Simulation summary

We ran HISS on the (110) surface of LaZn4 [Cmcm] (21.3 Å film) and found that its calculated band gap is 0.00 eV.

We ran DFT-HSE06 on a (110) slab of PdNi4 [I4/m, no. 87] (12.0 Å thin film) and found that its calculated band gap is 0.00 eV.

When a (001) thin film of LaIrGe (thickness t ≈ 10 Å (ordered-cell indices), Sc substitution at the outermost La sites) is calculated with DFT-HSE06, the calculated band gap is 0.00 eV.

Experimentally, SrGa2S4 (orthorhombic, Fddd) has a band gap of 4.4 eV. We ran vdW-DF3-opt1 on SrGa2S4 [I422] and found that its calculated band gap is 2.56 eV.

Experimentally, MgGeN2 (Pna21) has a band gap of 4.28 eV (film, optical transmittance). We ran DFT-HSE06 on a (010) slab of MgGeN2 (magnesium germanium nitride) [P21/c, no. 14] (9.8 Å thin film) and found that its calculated band gap is 3.47 eV.

We ran N12 on Fe3Ni5 [R3m, no. 160] and found that its calculated band gap is 0.00 eV.

When a (100) slab of Cu7Al3 [C2/m, no. 12] (6.4 Å thin film) is calculated with TASK, the calculated band gap is 0.00 eV.

We ran DFT-PBEsol on a (11-20) thin film of Y2C (diyttrium carbide) (t ≈ 7 Å, outermost Y atoms replaced with Lu) and found that its calculated band gap is 0.00 eV.